compound	symmetry	system	functional	remark	result	observed
Ba3Mg3AsN2H3	R3	-	PBEsol	-	volume 18 Å³/atom	-
GaMgPt2	#123	-	HSE06	-	computed band gap 0.0 eV	-
HfMgO3	#148	-	PBEsol	doubtful	mean electron effective mass 2.00 m_e	-
MgSnZn	#186	-	PBEsol	-	phonon-limited resistivity at 300 K 24 μΩ cm	-
FeCo2Al4	I4/mmm	-	MACE-MPA-0 (machine-learned potential)	-	bulk modulus 150 GPa	-
Se2SnSr	#166	-	BEEF-vdW	-	elastic Debye temperature 236.6 K	-
L12 Pt3Ti	#221	-1% [111] uniaxial strain	PET-OMat-S (machine-learned potential)	-	lowest optical phonon at the zone centre (negative if imaginary) 100.3 cm⁻¹	-
LuO4P	#125	-	r2SCAN	-	volume 10 Å³/atom	LuO4P (I41/amd): volume = 11.40 Å³/atom (diffraction)